Computed values

[DFT (PBEsol)] TiNiGa (space group P-62m), (10-10)-plane biaxial strain: -0.5%: theoretical band gap = 0.00 eV
[HISS] LaYPd₄Al₂ (space group P-6m2): theoretical band gap = 0.00 eV
[hybrid DFT (HSE06)] LaLu₄AgS₈ (space group R3m): theoretical direct band gap = 2.992 eV, hole conductivity effective mass (directional harmonic mean) = 0.914 mₑ
[BLYP] Sr₂H₃Br (space group P-3m1), lattice parameters set to Ba₂H₃Br values (remark: without LO-TO splitting): highest-frequency Γ mode without LO–TO splitting = 777 cm⁻¹
[HISS] Cs₃CuF₆ (space group P-1): magnetic moment per atom = 0.20 Bohr magnetons per atom
[MGGAC] Cs₂AgBr (space group P4/mmm): hole conductivity effective mass (directional harmonic mean) = 0.353 mₑ
[MACE-MPA-0 (machine-learned potential)] CdMnP (space group P4/nmm) (remark: doubtful: it relaxed to a cell whose proportions differ from the given one's by over 8%): atomic volume = 15.6 Å^3/atom
[DFT (PBEsol)] B4P2NSb (space group P-4m2): N(E) within ~0.2 eV of EF = 0.083 states/eV per atom
[DFT (PBEsol)] Ca₂N₂F (space group C2/c), under biaxial strain of +2% in the (001) plane, other dimensions fixed: theoretical band gap = 0.00 eV
[DFT (PBEsol)] NbCr₂C₂ (space group R-3m): C33 = 435.5 GPa, C44 = 56.53 GPa, Voigt-Reuss-Hill Poisson ratio ν_VRH = 0.325, longitudinal acoustic velocity (polycrystalline average) = 7.509 km/s, shear sound speed (polycrystalline) = 3.822 km/s, θD^el = 586.2 K
[DFT (r2SCAN)] silica (SiO₂) (space group P1): atomic volume = 17.0 Å^3/atom; vs lab value: volume = 14.74 Å³/atom (diffraction)
[SevenNet-0 (machine-learned potential)] SrZnCdF₆ (space group P312): shear sound speed (polycrystalline) = 2.262 km/s, θD^el = 300.3 K